Computed values

crystal	space group	case	measured	method	remark	result
HgAgCuSiTe4	No. 82	-	-	r2SCAN	-	E_f -0.14 eV/atom
ZnPdPtHf	No. 119	-	-	PBEsol	-	bulk modulus K 188 GPa
In3AlNP3	No. 8	-	-	HSE06	-	calculated energy band gap 0.49 eV
ordered K0.5Na0.5GeH3	No. 6	-	-	r2SCAN	-	softest optical mode frequency at q = 0 (negative if unstable) 67.13 1/cm; one-third of the trace of the high-frequency dielectric tensor 3.666; n_avg (long-wavelength limit, mean over directions) 1.915
HgLi2SiS2Se2	No. 5	-	-	r2SCAN	-	cell parameter a 12.48 Å; unit-cell parameter b 5.636 Å; cell length c 5.620 Å; mass per unit volume 4.340 g/cm3; average nearest-neighbour interatomic distance 2.300 Å; lattice parameter β (conventional cell) 115.9 degrees
ThCaI4Br2	No. 5	-	-	HSE06+D3(BJ)	doubtful	mh* (harmonic average over directions) 1.137 m_0
PtVHf2	No. 123	-	-	rev-vdW-DF2	-	DOS near EF (about ±0.2 eV) 1.020 states/eV per atom; mean carrier speed at the Fermi energy 3.534 10⁵ m/s
SnZnCdSe4	No. 82	-	-	mBEEF	-	mh* (harmonic average over directions) 0.402 m_0
sulphur dioxide	No. 19	at 8 GPa	SO2 (Aea2) at ambient pressure: volume 18.45 Å³/atom (143 K, diffraction)	vdW-DF-C09	-	V/N 11.9 Å3/atom
InGaNBi	P3m1	-	-	PBEsol	-	E_f 0.16 eV/atom
chalcopyrite zinc tin nitride	No. 122	at 7.5 GPa	-	LDA	-	softest optical mode frequency at q = 0 (negative if unstable) 133.8 1/cm
SnCo2Ge2	No. 164	on the lattice of Co2GaGe2	-	r2SCAN	-	ρab (phonon-limited, 300 K) 29.09 uOhm cm; phonon-limited electrical resistivity ρc at 300 K 36.99 uOhm cm; dimensionless electron–phonon coupling λel-ph 0.281; electronic MFP λe (T = 300 K) 8.395 nm
AgHf	No. 129	-	-	PET-OMAD-S (machine-learned potential)	without LO-TO splitting	highest optical phonon frequency at Γ 165 1/cm
CsGeTeS2	No. 1	-	-	PBEsol	doubtful	static k value 12.1
cubic perovskite lithium tantalate	-	-	-	r2SCAN	doubtful: two programs disagree under PBEsol	softest optical mode frequency at q = 0 (negative if unstable) -225.9 1/cm
CdS	R3m	-	CdS (F-43m): volume 24.81 Å³/atom (diffraction)	r2SCAN	-	V/N 25.4 Å3/atom
NaKTe	P-62m	-	-	HSE06	-	calculated energy band gap 1.86 eV
La2AsTe	P4/mmm	-	-	MS1	-	E_f -1.65 eV/atom
Sc2GeSe4	No. 166	-	-	r²SCAN+D3(BJ)	-	E_f -0.75 eV/atom
HgMg4S5	I-4m2	-	-	r2SCAN	-	E_f -1.37 eV/atom
GaSr3PO3	No. 194	-	-	SevenNet-0 (machine-learned potential)	without LO-TO splitting	highest optical phonon frequency at Γ 680 1/cm
MnFe2Ga3	Cmmm	-	-	PET-OMat-S (machine-learned potential)	-	V/N 15.0 Å3/atom
MoTi3Si2	No. 164	-	-	r2SCAN	-	ρab (phonon-limited, 300 K) 65.93 uOhm cm; phonon-limited electrical resistivity ρc at 300 K 40.34 uOhm cm; dimensionless electron–phonon coupling λel-ph 0.580; electronic MFP λe (T = 300 K) 2.840 nm
Si4C3Ge	No. 25	+2% biaxial strain in the (001) plane	-	r²SCAN+SOC	-	DOS near EF (about ±0.2 eV) 0.089 states/eV per atom; avg. in-plane stress (+ = tension) 5.192 GPa
InYLiCa	No. 216	on the lattice of CaLiScIn	-	SevenNet-l3i5 (machine-learned potential)	-	softest optical mode frequency at q = 0 (negative if unstable) 106.5 1/cm
Ga3NiIr2Ti3	No. 189	-	-	MACE-MPA-0 (machine-learned potential)	-	elastic constant C44 76.36 GPa; polycrystalline Poisson's ratio ν (Hill average) 0.307; longitudinal wave velocity of the polycrystalline aggregate 4.829 km/s; vt (polycrystal) 2.548 km/s; θD from the mean sound velocity 345.9 K
MoSi3C4	No. 156	-	-	r²SCAN+SOC	-	DOS near EF (about ±0.2 eV) 0.161 states/eV per atom
H6S2IBr	R3m	-	-	HSE06+D3	-	maximum phonon frequency at Γ (simulation cell) 2315 1/cm; mixing energy relative to H3SBr and H3SI in the R3m structure 2.393 meV atom⁻¹
AgAuCa2	No. 123	-	-	PET-OMAD-S (machine-learned potential)	-	GH 22.01 GPa; Young's modulus E in the Hill approximation 57.33 GPa; elastic constant C11 80.29 GPa; elastic constant C12 26.88 GPa; elastic constant C13 37.43 GPa; elastic constant C33 70.79 GPa
NiRhMo	No. 194	-	-	LDA+SOC	-	DOS near EF (about ±0.2 eV) 1.766 states/eV per atom; maximum local spin moment 0.001 μB
MoPt2-type Pt2V	-	-	formation enthalpy -111.6 kJ/mol (direct synthesis calorimetry at 1473 K)	RPA@PBEsol	doubtful: it includes the strain energy of another functional's geometry	E_f -0.61 eV/atom
FeB-type titanium monosilicide	No. 62	+1.6% biaxial strain in the (100) plane, other dimensions held	-	r2SCAN	-	DOS near EF (about ±0.2 eV) 0.290 states/eV per atom; ΔE vs. the undeformed cell 8.795 meV atom⁻¹; avg. in-plane stress (+ = tension) 5.736 GPa